Computed values

HfFe2Be3 [P6/mmm] was studied in r²SCAN, where its maximum on-site magnetic moment equals 2.22 Bohr magnetons, its μ0M equals 0.00 T, its magnitude of the spin polarisation P at the Fermi energy equals 0.0 % and its E(lowest non-FM order) − E(FM) equals -30 meV per magnetic atom.
CmBO3 [P21] was studied in r²SCAN, where its V/N equals 12 A^3/atom.
Within r²SCAN+rVV10, zincblende magnesium telluride is found to have a ΔHf of -1.0 eV/atom. In experiments on MgTe (P63mc), the formation enthalpy is -208 kJ/mol, or -1.08 eV/atom (powder, tabulated experimental enthalpy).
Within HSE06, MnHfF8 [C2/c] is found to have a calculated bandgap energy of 4.7 eV.
Within r²SCAN, BaAgNpN₃ (barium silver neptunium nitride) [Cmcm] is found to have a V/N of 18 A^3/atom.
Within r²SCAN+U, Sr₃NiPtO₆ (strontium nickel platinum oxide) [R-3c] is found to have a ΔHf of -2.2 eV/atom.
Tl₂Cd₃Te₄ (thallium cadmium telluride) [Ibam] was studied in PBE, where its total magnetic moment per atom equals 0.0 μB/atom.
Within PBE, ScAlN₂ (scandium aluminum nitride) [R-3m] is found to have a V/N of 10 A^3/atom.